Calculated properties

We ran r2SCAN on HfGeO4 in I41/a (+6.75% shear strain between [100] and [001]) (remark: doubtful) and found that its directional harmonic mean hole mass ⟨1/m$_h$*⟩⁻¹ is 1.234 m₀.
When PbTiO$_3$ in R3m, No. 160 is calculated with PBEsol+U, the mean atomic volume is 12 Å³/atom. In experiments on PbTiO3 (P4mm), the volume is 12.66 Å³/atom (90 K, diffraction).
When SnGe3O8 in Immm is calculated with PBE, the directional harmonic mean hole mass ⟨1/m$_h$*⟩⁻¹ is 1.370 m₀.
When Ba2RuSnO6 in P4/mmm is calculated with WC, the N(E) within ~0.2 eV of E$_F$ is 0.341 states/eV per atom, the spin polarization ratio near the Fermi energy is -43.78 % and the maximum site-projected spin moment is 1.343 μB.